DFT results

compound  space group  system  theory  result  expt.
orthorhombic Nb$_2$HfP  Cmcm, #63  at 10 GPa  r²SCAN  computed band gap 0.00 eV  -
orthorhombic CO$_2$  Pbcn, #60  -  rev-vdW-DF2  volume 14.6 Å³/atom  CO2 (Pa-3): volume 14.82 Å³/atom (150 K, diffraction)